PbGeTi2O6 (space group I4mm, tetragonal), -3% biaxial strain in the (001) plane / PBE+rVV10L / hole mass (harmonic mean over directions): 0.870 m_e
GaAl3O6 (space group R-3, rhombohedral), R-3 order with 12% unlike pairs / MACE-MPA-0 (machine-learned potential) / energy relative to the R3 order: 2.714 meV/atom
Sb2Se2Te, two-dimensional (2D) nanosheet, +1.5% biaxial strain in its plane / LDA (remark: doubtful) / electron affinity: 5.1 eV
InGaSe2 (space group I222, orthorhombic) / PET-OMat-S (machine-learned potential) / volume: 27 Å³/atom
CsCl-type AgZn / MACE-MPA-0 (machine-learned potential) / bulk modulus: 87 GPa
TaNbW2S4Se4 (space group P-6m2, hexagonal), +0.8% biaxial strain in the (0001) plane / PBE+D3(BJ) (remark: without LO-TO splitting) / highest zone-center phonon frequency: 393 cm-1
Ru2IrNi (space group Pmm2, orthorhombic) / PET-OMat-S (machine-learned potential) / formation energy: 0.1 eV/atom
Sn2GeSe6, two-dimensional (2D) nanosheet, +6% biaxial strain in its plane / PBEsol / mean electron effective mass: 0.34 m_e
Al2TeSe (space group R3m, rhombohedral) / PBE+D3(BJ) (remark: doubtful) / static dielectric constant: 9
TiNb2CN2 (space group P3m1, trigonal), +2.4% uniaxial strain along [11-20] / r2SCAN / mean transverse strain: -0.721 %
Mg5S3Se2 (space group I-4m2, tetragonal) / LDA / mean electron effective mass: 0.21 m_e
Ga2AlN3 (space group Cm), +1.5% biaxial strain in the (001) plane / PBE0@PBE / calculated band gap: 4.1 eV; vs measured: Ga2AlN3 (alloy, P63mc): band gap 4.09 eV (film, photoluminescence peak)
Si2GeO6 (space group C2, monoclinic) / PBE / volume: 14 Å³/atom
hexagonal FeGe (space group P6/mmm), spins ferromagnetic / LDA / density of states within about 0.4 eV of the Fermi level: 0.795 states/eV per atom / spin polarisation near the Fermi level: -51.26 % / largest spin moment on one atom: 1.433 μB; vs measured: FeGe (P6/mmm): ordered moment 1.6 μB (single crystal, for Fe, 4.2 K, single-crystal neutron diffraction)
WMoO6, two-dimensional (2D) nanosheet / HSE06 / calculated band gap: 2.5 eV
cubic SrTiO3 (space group Pm-3m), -4.5% biaxial strain in the (111) plane, other dimensions held / PBEsol / calculated band gap: 1.8 eV; vs measured: unstrained SrTiO3 (cubic perovskite, Pm-3m): band gap 3.2 eV
molybdenum ditelluride (MoTe2) (space group P2_1/m, monoclinic) / rev-vdW-DF2 / volume: 26 Å³/atom; vs measured: MoTe2 (P63/mmc): volume 24.96 Å³/atom (diffraction)
cadmium telluride (CdTe), +1% biaxial strain in the (111) plane / PBE (remark: without LO-TO splitting) / highest zone-center phonon frequency: 129 cm-1; vs measured: unstrained CdTe (F-43m): highest zone-centre phonon 141 cm⁻¹ (Raman scattering)
In2AsSb (space group Pmm2, orthorhombic) / LDA / density of states within about 0.2 eV of the Fermi level: 0.395 states/eV per atom
Cu3TaTe3Se (space group R3m, rhombohedral), -2.4% biaxial strain in the (10-10) plane / PET-OMat-S+D3(BJ) (machine-learned potential) / volume: 23 Å³/atom
LaScTa2O8 (space group Cm, monoclinic) / MACE-MPA-0 (machine-learned potential) / volume: 14 Å³/atom
Ge2BiSbSe5 (space group R3m, rhombohedral) / rev-vdW-DF2 / volume: 26 Å³/atom
W2MoSi6 (space group C222, orthorhombic), -1% uniaxial strain along [001] / CHGNet 0.3.0 (machine-learned potential) / volume: 14 Å³/atom
Sr2CaFeO4 (space group Pmmm) / PBE / density of states within about 0.2 eV of the Fermi level: 0.243 states/eV per atom / spin polarisation near the Fermi level: -28.04 % / largest spin moment on one atom: 2.860 μB
cubic perovskite LAO, -3% uniaxial strain along [110] / PBE / calculated band gap: 3.2 eV; vs measured: unstrained LaAlO3 (amorphous): band gap 5.6 eV
Y3Cu2 (space group P6_3/m, hexagonal), +1% biaxial strain in the (11-20) plane / PET-OMat-S (machine-learned potential) / energy relative to the unstrained cell: 0.981 meV/atom / mean in-plane stress, positive in tension: 0.642 GPa
iron(III) niobate (FeNbO4) (space group Cmmm, orthorhombic), spins ferromagnetic / LDA / volume: 11 Å³/atom; vs measured: FeNbO4 (P2/c): volume 10.82 Å³/atom (diffraction)
In5P4As (space group Cm, monoclinic) / PET-OMAD-S (machine-learned potential) / formation energy: -0.2 eV/atom
Ge4STe3 (space group Pm, monoclinic) / r2SCAN+rVV10 / volume: 26 Å³/atom
MnSe (space group R-3m), -0.75% biaxial strain in the (0001) plane / PET-OMat-S (machine-learned potential) / energy relative to the unstrained cell: 0.681 meV/atom / mean in-plane stress, positive in tension: -0.717 GPa
Ga3AlN4 (space group Pm, monoclinic), at 20 GPa / PBEsol+D3 / hole mass (harmonic mean over directions): 0.550 m_e
PtPdGeSi (space group P2_1/m, monoclinic), +1% biaxial strain in the (001) plane / PBE / longest distance from Ge to its first shell of neighbours: 3.006 Å / strain normal to the (001) plane: -1.117 %